DFT results

With DFT-PBEsol, we obtain for orthorhombic SrNiOTe in Cmcm, No. 63 (under 4 GPa) an a-axis length of 4.324 angstrom, a lattice parameter b of 18.53 angstrom, a c-axis lattice parameter of 3.836 angstrom, a crystal density of 6.268 g/cc, an avg. NN distance r_NN of 2.196 angstrom and a shortest Sr–neighbor distance in the first coordination shell of 2.507 angstrom.
Calculations on orthorhombic SrCdAsBr in Pmm2, No. 25 with DFT-PBEsol yield an a-axis length of 4.519 angstrom, a lattice parameter b of 6.048 angstrom, a c-axis lattice parameter of 4.347 angstrom, a crystal density of 4.960 g/cc and an avg. NN distance r_NN of 2.830 angstrom.
In experiments on ZrN (Fm-3m), a = 4.61 Å (rock salt) and the density is 7.3 g/cm³ (cubic, 293 K). With DFT-PBE, we obtain for rock salt ZrN in Fm3̄m, No. 225 an a-axis length of 4.594 angstrom, a crystal density of 7.207 g/cc and an avg. NN distance r_NN of 2.297 angstrom.
Calculations on monoclinic LaTi₃Si₄ in Pm, No. 6 ((010)-plane biaxial strain: -1.2%) with DFT (r2SCAN) yield an a-axis length of 5.139 angstrom, a lattice parameter b of 3.728 angstrom, a c-axis lattice parameter of 7.324 angstrom, a crystal density of 4.676 g/cc, an avg. NN distance r_NN of 2.536 angstrom and a shortest Si–neighbor distance in the first coordination shell of 2.411 angstrom.
Calculations on orthorhombic In₂GaAlSb₄ in Fmm2, No. 42 ((001)-plane biaxial strain: +1.5%) with DFT-PBE yield an a-axis length of 9.239 angstrom, a lattice parameter b of 18.47 angstrom, a c-axis lattice parameter of 12.63 angstrom, a crystal density of 5.011 g/cc, an avg. NN distance r_NN of 2.754 angstrom and a shortest Al–neighbor distance in the first coordination shell of 2.715 angstrom.
Calculations on trigonal InGa₃S₄ in P3m1, No. 156 ([11̄00] axis strained uniaxially by +3%) with PBE+D3(BJ) yield an a-axis length of 3.744 angstrom, a c-axis lattice parameter of 15.47 angstrom, a crystal density of 4.073 g/cc, an avg. NN distance r_NN of 2.406 angstrom, a shortest Ga–neighbor distance in the first coordination shell of 2.375 angstrom and a maximum distance from Ga to its first-shell neighbors of 2.619 angstrom.
With DFT-PBEsol, we obtain for orthorhombic La₂YTaO₇ in Cmmm, No. 65 (under 2.5 GPa) an a-axis length of 7.365 angstrom, a lattice parameter b of 10.86 angstrom, a c-axis lattice parameter of 3.899 angstrom, a crystal density of 7.022 g/cc, an avg. NN distance r_NN of 2.132 angstrom and a shortest Y–neighbor distance in the first coordination shell of 2.357 angstrom.
In the lab, unstrained Ru (P63/mmc) shows a = 2.706, c = 4.282 Å (polycrystal, X-ray diffraction). In the lab, unstrained Ru (cph, P63/mmc) shows a density of 12.45 g/cm³ (293 K). With DFT-PBEsol, we obtain for hcp Ru in P63/mmc (+0.5% biaxial strain in the (0001) plane) an a-axis length of 2.702 angstrom, a c-axis lattice parameter of 4.237 angstrom, a crystal density of 12.53 g/cc, an avg. NN distance r_NN of 2.631 angstrom, a shortest Ru–neighbor distance in the first coordination shell of 2.631 angstrom and a maximum distance from Ru to its first-shell neighbors of 2.702 angstrom.
Calculations on orthorhombic MgZnO₂ in Cmmm, No. 65 with DFT-PBE yield an a-axis length of 7.868 angstrom, a lattice parameter b of 7.890 angstrom, a c-axis lattice parameter of 3.299 angstrom, a crystal density of 3.946 g/cc, an avg. NN distance r_NN of 1.969 angstrom and a shortest O–neighbor distance in the first coordination shell of 1.958 angstrom.
When unstrained Co (hcp, P63/mmc) is measured, a = 2.51, c = 4.09 Å (298 K). When unstrained Co (α, hcp, P63/mmc) is measured, the density is 8.9 g/cm³ (293 K). Calculations on hcp Co in P6₃/mmc, No. 194 ((0001)-plane biaxial strain: +1%) with DFT-PBEsol yield an a-axis length of 2.479 angstrom, a c-axis lattice parameter of 3.939 angstrom, a crystal density of 9.336 g/cc, an avg. NN distance r_NN of 2.435 angstrom, a shortest Co–neighbor distance in the first coordination shell of 2.435 angstrom and a maximum distance from Co to its first-shell neighbors of 2.479 angstrom.
Calculations on Tm2Co3PtSi4 in P-4m2 with DFT-PBE yield an a-axis length of 3.896 angstrom and a c-axis lattice parameter of 9.862 angstrom.
Calculations on orthorhombic FeSbAs in Pmn2₁, No. 31 ((001)-plane biaxial strain: -0.5%) with DFT-PBE yield an a-axis length of 3.031 angstrom, a lattice parameter b of 5.534 angstrom, a c-axis lattice parameter of 6.277 angstrom, a crystal density of 7.965 g/cc, an avg. NN distance r_NN of 2.436 angstrom and a shortest Fe–neighbor distance in the first coordination shell of 2.380 angstrom.
With DFT (r2SCAN), we obtain for monoclinic Sn₅Ge₁₁ in Pm, No. 6 an a-axis length of 7.299 angstrom, a lattice parameter b of 4.213 angstrom, a c-axis lattice parameter of 13.83 angstrom, a crystal density of 5.437 g/cc, an avg. NN distance r_NN of 2.520 angstrom and a ∠(a, c) of the conventional cell of 90.05 °.
With DFT-PBEsol, we obtain for tetragonal Mg₆N₂PSb in P4/mmm, No. 123 ([110] axis strained uniaxially by -3.6%) an a-axis length of 4.180 angstrom, a c-axis lattice parameter of 8.579 angstrom, a crystal density of 3.622 g/cc, an avg. NN distance r_NN of 2.261 angstrom, a shortest Sb–neighbor distance in the first coordination shell of 2.894 angstrom and a maximum distance from Sb to its first-shell neighbors of 3.065 angstrom.
Calculations on SnGeN2 in Ima2 (+0.5% biaxial strain in the (001) plane) with DFT-PBE yield an a-axis length of 5.736 angstrom, a lattice parameter b of 7.850 angstrom, a c-axis lattice parameter of 5.144 angstrom, a crystal density of 6.290 g/cc, an avg. NN distance r_NN of 1.977 angstrom and a shortest Ge–neighbor distance in the first coordination shell of 1.845 angstrom.
Calculations on Sr3AsBi in Pm-3m with DFT (r2SCAN) yield an a-axis length of 5.852 angstrom, a crystal density of 4.531 g/cc, an avg. NN distance r_NN of 3.168 angstrom, a shortest Sr–neighbor distance in the first coordination shell of 2.926 angstrom and a maximum distance from Sr to its first-shell neighbors of 2.926 angstrom.
With DFT-PBE, we obtain for monoclinic Ga₆AlSb₇ in Cm, No. 8 an a-axis length of 19.13 angstrom, a lattice parameter b of 4.407 angstrom, a c-axis lattice parameter of 10.77 angstrom, a crystal density of 5.115 g/cc, an avg. NN distance r_NN of 2.692 angstrom and a ∠(a, c) of the conventional cell of 111.9 °.
With DFT-PBEsol, we obtain for orthorhombic Pb₂SnSe₂Te in Imm2, No. 44 an a-axis length of 4.354 angstrom, a lattice parameter b of 6.197 angstrom, a c-axis lattice parameter of 13.08 angstrom, a crystal density of 7.702 g/cc and an avg. NN distance r_NN of 3.029 angstrom.
Calculations on ZrHf3Si4 in Pm (at 2 GPa) with DFT (LDA) yield an a-axis length of 5.171 angstrom, a lattice parameter b of 3.720 angstrom, a c-axis lattice parameter of 6.785 angstrom, a crystal density of 9.403 g/cc, an avg. NN distance r_NN of 2.547 angstrom and an average distance from the Hf site to its 7 nearest neighbors of 2.712 angstrom.
Calculations on Ti3Nb3Al2C4 in P-3m1 (+2% biaxial strain in the (0001) plane) with DFT (r2SCAN) yield an a-axis length of 3.159 angstrom, a c-axis lattice parameter of 18.69 angstrom, a crystal density of 5.390 g/cc, an avg. NN distance r_NN of 2.284 angstrom, a shortest Al–neighbor distance in the first coordination shell of 2.890 angstrom and a maximum distance from Al to its first-shell neighbors of 3.159 angstrom.
Calculations on NaCrTeS4 in P2/m (-4.5% uniaxial strain along [010]) with DFT-PBE yield an a-axis length of 6.477 angstrom, a lattice parameter b of 3.528 angstrom, a c-axis lattice parameter of 7.325 angstrom, a crystal density of 3.368 g/cc, an avg. NN distance r_NN of 2.521 angstrom and a shortest S–neighbor distance in the first coordination shell of 2.423 angstrom.
Calculations on orthorhombic HfTiCSi in Pmn2₁, No. 31 ((001)-plane biaxial strain: -1.2%) with DFT-PBEsol yield an a-axis length of 3.003 angstrom, a lattice parameter b of 6.871 angstrom, a c-axis lattice parameter of 5.099 angstrom, a crystal density of 8.410 g/cc, an avg. NN distance r_NN of 2.199 angstrom and a shortest Ti–neighbor distance in the first coordination shell of 2.109 angstrom.
Calculations on rhombohedral Mg₂TiSiO₆ in R3, No. 146 with DFT (r2SCAN) yield an a-axis length of 4.915 angstrom, a c-axis lattice parameter of 13.55 angstrom, a crystal density of 3.876 g/cc, an avg. NN distance r_NN of 1.854 angstrom, a shortest Mg–neighbor distance in the first coordination shell of 2.017 angstrom and a maximum distance from Mg to its first-shell neighbors of 2.161 angstrom.
With DFT-PBEsol, we obtain for trigonal Mg₃Zn₅O₈ in P3m1, No. 156 (ordering with P3m1 symmetry, 38% of pairs unlike) an a-axis length of 3.255 angstrom, a c-axis lattice parameter of 20.61 angstrom, a crystal density of 4.634 g/cc and an avg. NN distance r_NN of 1.971 angstrom.